Computed values

lanthanum zinc nickel germanide LaZnNiGe$_2$ (space group I-4m2)
functional: DFT-r2SCAN
ΔH$_f$: -0.64 eV/atom

sodium diselenide (NaSe) (space group P6$_3$/mmc)
functional: DFT-r2SCAN
ΔH$_f$: -0.99 eV/atom
experiment: formation enthalpy = -193.9 kJ/mol (reaction calorimetry in liquid ammonia)

U$_4$ReOsAl$_6$ intermetallic (space group P-3m1)
functional: rVV10
remark: doubtful: it includes the strain energy of another functional's geometry
ΔH$_f$: -0.26 eV/atom

BiGa2AlN4 (space group Ama2)
functional: MACE-MPA-0 (machine-learned potential)
ΔH$_f$: -0.34 eV/atom

Br$_2$Cs$_4$O (space group I4/mmm)
functional: DFT-PBEsol
ΔH$_f$: -1.53 eV/atom

cesium platinum fluoride CsPtF$_6$ (space group R-3m)
functional: BLYP
remark: doubtful: it includes the strain energy of another functional's geometry
ΔH$_f$: -1.93 eV/atom

MgBeSn2As4 (space group I-4)
functional: DFT-PBEsol
ΔH$_f$: -0.20 eV/atom

AsCaCdNZn (space group P2$_1$/m)
functional: DFT-PBEsol
ΔH$_f$: -0.42 eV/atom

V$_3$Cr$_3$W$_2$ intermetallic (space group C2)
functional: DFT-PBEsol
remark: doubtful: it relaxed to a cell whose proportions differ from the given one's by over 8%
ΔH$_f$: -0.05 eV/atom

SeSr$_3$Te$_2$ (space group Immm)
functional: DFT-r2SCAN
ΔH$_f$: -2.13 eV/atom

CuSTeY (space group R-3m)
functional: vdW-DF2
remark: doubtful: it includes the strain energy of another functional's geometry
ΔH$_f$: -1.17 eV/atom

LaTe2S (space group Cmcm), sheet, 1 layer
functional: rVV10
ΔH$_f$: -1.28 eV/atom

cadmium diarsenide (CdAs$_2$) (space group Pna2$_1$)
functional: SevenNet-l3i5 (machine-learned potential)
ΔH$_f$: -0.08 eV/atom
experiment: CdAs2 (tetragonal, I4122): formation enthalpy = -17.5 kJ/mol (298 K)

lanthanum palladium gold germanide LaPdAuGe$_2$ (space group P4/nmm)
functional: DFT-HSE06
remark: doubtful: it includes the strain energy of another functional's geometry
ΔH$_f$: -0.85 eV/atom

La$_2$PSb$_2$Sc$_2$ (space group I4/mmm)
functional: PET-OMat-S (machine-learned potential)
ΔH$_f$: -1.11 eV/atom

GeK$_2$MgSe$_4$ (space group I-42m)
functional: DFT-PBEsol
ΔH$_f$: -0.95 eV/atom

Cs3KNiO4 (space group Cm)
functional: DFT-HSE06
ΔH$_f$: -1.02 eV/atom

barium oxide Ba$_4$O$_3$ (space group P-43m)
functional: N12
ΔH$_f$: -2.03 eV/atom

MnFe$_4$Co$_2$ intermetallic (space group R3m)
functional: DFT-PBEsol
remark: doubtful
ΔH$_f$: 0.04 eV/atom

molybdenum niobium selenide MoNbSe$_4$ (space group Pmma)
functional: DFT-PBEsol
remark: doubtful: it includes the strain energy of another functional's geometry
ΔH$_f$: -0.75 eV/atom

calcium platinum oxide Ca$_2$PtO$_4$ (space group Pbam)
functional: MACE-MPA-0 (machine-learned potential)
ΔH$_f$: -2.16 eV/atom

Ag$_2$AuCu$_5$In$_6$Sn$_2$ (space group Fmm2)
functional: DFT-PBEsol
ΔH$_f$: -0.01 eV/atom

Ti6CrGa5 (space group Immm)
functional: DFT-HSE06
remark: doubtful: it includes the strain energy of another functional's geometry
ΔH$_f$: -0.35 eV/atom

K$_2$P$_2$Si (space group Ibam)
functional: PBEsol+D3(BJ)
ΔH$_f$: -0.52 eV/atom